When Fe2Co2Al in R-3m, rhombohedral is calculated with MACE-MPA-0 (machine-learned potential) (remark: without LO-TO splitting), the top zone-centre optical mode is 340 cm^-1.

We ran r2SCAN+D4 on Cd_Bi in bismuth oxyselenide in I4/mmm, tetragonal (1 in 10) and found that its energy of substitution is 0.74 eV.

We ran r2SCAN+D3(BJ)-ATM on As substituting for N (next to 2 Ga and 2 In) in InGa4N5 in Imm2 (1 in 15) and found that its calculated largest gap near E_F is 0.559 eV and its calculated ε(lowest unoccupied) − ε(highest occupied) is 0.559 eV. When InGa4N5 (alloy, P63mc) is measured, the band gap is 2.58 eV (film, 51 nm, band-edge photoluminescence peak).

When MgMnTe2 in P-4m2 is calculated with DFT-PBEsol (remark: not the ground state), the lattice parameter a is 4.494 angstrom, the c is 6.303 angstrom, the mass density is 4.362 g/cc, the ⟨d_NN⟩ is 2.724 angstrom and the average bond length from Te to its 4 closest atoms is 2.745 angstrom.

We ran DFT-PBEsol on Bi_Pb in PbClBr in Pnma, orthorhombic (1 in 8) (remark: doubtful: it relaxed to a cell whose proportions differ from the given one's by over 8%) and found that its energy of substitution is 1.97 eV.

When Ir8NbSn15 in F-43m, cubic is calculated with optPBE-vdW, the average DOS within approximately ±0.4 eV of the Fermi level is 0.420 states/eV per atom.

We ran DFT-r2SCAN on a (110) slab of VW in P4/nmm, tetragonal (8.7 Å film) and found that its average DOS within approximately ±0.2 eV of the Fermi level is 0.905 states/eV per atom.

We ran DFT-r2SCAN on SnGe3 in Pmm2 and found that its lattice parameter a is 4.154 angstrom, its b is 6.853 angstrom and its c is 7.236 angstrom.

When Pt_Pd (next to 6 Ag, 4 Pd and 2 Sn) in Pd3Ag2Sn in P2/m, monoclinic (1 in 12) is calculated with vdW-DF2, the average DOS within approximately ±0.4 eV of the Fermi level is 0.330 states/eV per atom.

When a (001) slab of PtNiZn3 in C2/c, monoclinic (8.6 Å film) is calculated with HSE12s+SOC, the E_vac − E_F is 4.72 eV.

We ran DFT-r2SCAN on Bi_Cr in cubic Laves phase NbCr2 (1 in 16) and found that its average DOS within approximately ±0.4 eV of the Fermi level is 0.919 states/eV per atom.

When a (100) slab of Ta3WMo2 in Cmmm, orthorhombic (6.9 Å film) is calculated with r2SCAN+SOC (remark: doubtful), the average DOS within approximately ±0.2 eV of the Fermi level is 1.044 states/eV per atom.

We ran r2SCAN+D3(BJ)-ATM+SOC on Ba5Sr2Au2 in P-3m1, trigonal (remark: doubtful: it includes the strain energy of another functional's geometry) and found that its E_form is -0.30 eV/atom.

We ran MS0 on Y4CNO2 in I4/mmm, tetragonal and found that its average DOS within approximately ±0.4 eV of the Fermi level is 0.191 states/eV per atom.

When a neutral Bi vacancy (next to 1 As and 6 S) in Bi3AsS3 in P21/m (28-atom cell) is calculated with DFT-r2SCAN, the calculated largest gap near E_F is 0.821 eV and the calculated ε(lowest unoccupied) − ε(highest occupied) is 0.000 eV.

When RuFeIrSi in F-43m, cubic is calculated with DFT-PBEsol, the magnetic moment per atom is 1.03 μB per atom.